Computed values

wurtzite GaAs (P63mc)
functional: DFT (r2SCAN)
volume per atom: 23 A^3/atom
experiment: GaAs (F-43m): volume 22.59 Å³/atom (diffraction)